GGA-PBEsol predicts that Ca₈BaAs₂P₄ (P1) has a density of 2.920 g/cm³, a mean distance to the nearest neighbour of 2.867 Å, a lattice constant a of 8.147 Å, a lattice constant b of 8.156 Å, a lattice constant c of 8.617 Å and a mean distance from As to its 7 nearest neighbours of 3.046 Å. LDA (VWN) gives PdRbKH₂ (Cmcm) a calculated band gap of 0.93 eV. AM05 gives Pd₄Se (P4̄2₁c) (uniaxially strained by +2.4% along [001]) a density of states within about 0.2 eV of the Fermi level of 0.455 states/eV per atom, an energy relative to the unstrained cell of 2.247 meV/atom and a uniaxial stress, positive in tension of 1.861 GPa. LAK gives Al₂InBAs₄ (Amm2) (remark: doubtful: it includes the strain energy of another functional's geometry) a formation energy of -0.19 eV per atom. HSE06 gives VGe₃S₈ (Immm) (remark: not the ground state; doubtful) a density of states within about 0.4 eV of the Fermi level of 0.182 states/eV per atom. GGA-PBEsol predicts that SnRhMnTi (F4̄3m) (fixed TiMnRhGe cell) (remark: without LO-TO splitting) has a highest zone-center phonon frequency of 300 cm⁻¹. r2SCAN+SOC predicts that Ga₂IrSc (Cmcm) (at a pressure of 6 GPa) has a density of states within about 0.2 eV of the Fermi level of 0.519 states/eV per atom. GGA-PBEsol gives PbRa₂BaF₈ (P4/mmm) a mean electronic relative permittivity of 2.660, a long-wavelength refractive index (mean over directions) of 1.631 and a birefringence (extraordinary less ordinary index) of 0.001. r²SCAN predicts that Sn₂Hf (Cmcm) has a calculated band gap of 0.00 eV. TPSS gives Zr2NiZn (P4/mmm) a density of states within about 0.2 eV of the Fermi level of 1.030 states/eV per atom and a mean Fermi velocity of 2.661 10⁵ m/s. r²SCAN predicts that SnNi (Pmmn) has a density of states within about 0.2 eV of the Fermi level of 0.401 states/eV per atom and a mean Fermi velocity of 5.636 10⁵ m/s. LDA gives NbHf₂Si (P4/mmm) a calculated band gap of 0.00 eV. HSE06 predicts that PtMgBaGe₂ (I4̄m2) has an elastic constant C33 of 111.0 GPa, an elastic constant C44 of 52.70 GPa, a Poisson's ratio (Hill average) of 0.242, a longitudinal speed of sound in a polycrystal of 4.092 km/s, a transverse speed of sound in a polycrystal of 2.386 km/s and an elastic Debye temperature of 281.2 K. HSE06 gives Cs2K2AuCl3 (P4/mmm) a calculated band gap of 3.85 eV. r²SCAN predicts that gamma-gallium(II) selenide (uniaxially strained by +1% along [11̄00]) has a calculated band gap of 1.40 eV. Measurements on unstrained GaSe (R3m) find a band gap of 2.1 eV (Photoluminescence). GGA-PBEsol predicts that AgCNS (R3m) has a lowest optical phonon at the zone centre (negative if imaginary) of 67.89 cm⁻¹. rVV10 gives HfZrSnS6 (P312) a lowest optical phonon at the zone centre (negative if imaginary) of 36.58 cm⁻¹. GGA-PBEsol predicts that KHI₂ (I4/mcm) has an elastic constant C13 of 5.63 GPa, an elastic constant C33 of 12.82 GPa, an elastic constant C44 of 3.88 GPa, a Poisson's ratio (Hill average) of 0.275, a longitudinal speed of sound in a polycrystal of 2.246 km/s and a transverse speed of sound in a polycrystal of 1.251 km/s. GGA-PBEsol predicts that HfFe₂CaO₆ (R3) (remark: not the ground state) has a density of states within about 0.4 eV of the Fermi level of 0.485 states/eV per atom, a spin polarisation near the Fermi level of -91.38 % and a largest spin moment on one atom of 3.456 μB. AM05 predicts that Ir₃Nb (Pm3̄m) (ε_biax = +0.75% in the (001) plane) has a density of states within about 0.2 eV of the Fermi level of 0.406 states/eV per atom, a mean Fermi velocity of 5.958 10⁵ m/s, an energy relative to the unstrained cell of 3.028 meV/atom and a mean in-plane stress, positive in tension of 4.499 GPa. PET-OMat-S (machine-learned potential) predicts that MgSr₂SbAs (Cmc2₁) has a formation energy of -0.99 eV per atom. SCAN+rVV10 gives Ru₂B₃ (P6₃/mmc) a density of states within about 0.2 eV of the Fermi level of 0.173 states/eV per atom. r2SCAN+D3(BJ) gives GaInSb₂Se₂Te₄ (Pm) (remark: doubtful: the cell and its end members may not have kept one structure) an energy of mixing from InSbSeTe2 and GaSbSeTe2 in the R3m structure of 14.94 meV/atom. r²SCAN gives Ga₂In₂As₃Sb (Amm2) a density of 5.477 g/cm³, a mean distance to the nearest neighbour of 2.551 Å, a lattice constant a of 4.224 Å, a lattice constant b of 8.498 Å, a lattice constant c of 12.09 Å and a mean distance from the As site to its 4 nearest neighbours of 2.577 Å.